At the DFT (PBE) level, trigonal Te ([1-100] axis strained uniaxially by -1.2%) shows a volume of 35 Å³/atom. In the lab, unstrained Te (P3121) shows a volume of 33.94 Å³/atom (diffraction).
According to PBE+D3(BJ), Ag2Ga2SSe3 (P3m1) has a volume of 25 Å³/atom.
According to SCAN, Cd3B2Pb3C2 (P-6m2) (on the lattice of Cd3B2Sn3C2) has a theoretical band gap of 0.0 eV.
According to r2SCAN+D3(BJ)-ATM, LiGePO5 (Pnma) has a mean electron mass of 0.49 m_e.
According to DFT (PBEsol), Mg2CdZnO4 (P4/mmm) (-2% biaxial strain in the (110) plane) (remark: without LO-TO splitting) has a top optical phonon of 619 cm-1.
At the DFT (PBE) level, Mn3Sn2Ge3As6 (I-4) shows a largest spin moment on one atom of 3.090 μB.
At the rigid-ion Morse (force field) level, Ba2ZrTiO6 (Fm-3m) (+1.5% (001) biaxial strain) shows an energy relative to the unstrained cell of 4.944 meV/atom and a mean in-plane stress, positive in tension of 3.738 GPa.
At the DFT (PBEsol) level, SnSi3 (P3m1) ([1-100] axis strained uniaxially by +1.2%) shows a volume of 23 Å³/atom.
At the PET-OMAD-S (machine-learned potential) level, ZrTiN2 (R-3m) (-1.5% (0001) biaxial strain) shows an energy relative to the unstrained cell of 6.096 meV/atom and a mean in-plane stress, positive in tension of -6.320 GPa.
At the DFT (PBE) level, Cu shows a lattice constant a of 3.641 Å, a density of 8.747 g/cm³, a mean distance to the nearest neighbour of 2.574 Å and a shortest distance from Cu to another atom of 2.574 Å. In experiments on it, a = 3.615 Å (polycrystal, electropolished, commercial-purity copper M1, X-ray diffraction) and the density is 8.92 g/cm³ (fcc, 298 K).
At the DFT (PBE) level, FeIr2Sn7 (Fmm2) shows a lattice constant a of 9.477 Å, a lattice constant b of 13.30 Å and a lattice constant c of 13.30 Å.
At the DFT-LDA level, hexagonal-diamond Ge (P63/mmc) shows a volume of 23 Å³/atom. Measurements on Ge (Fd-3m) find a volume of 22.64 Å³/atom (298 K, diffraction).
According to PET-OMAD-S (machine-learned potential), WMoN (R3m) has a volume of 12 Å³/atom.
According to DFT (PBEsol), TaNbNi2Al4 (Cm) (under 5 GPa pressure) has a volume of 14 Å³/atom.
According to GW (G0W0 from PBE), KLiAu2S2 (Amm2) (+1.6% biaxial strain in (001), no Poisson relaxation) has a theoretical smallest direct gap of 3.147 eV.
At the r2SCAN meta-GGA level, BaSrTi2O6 (R3m) (remark: doubtful: it includes the strain energy of another functional's geometry) shows an energy of formation of -3.4 eV/atom.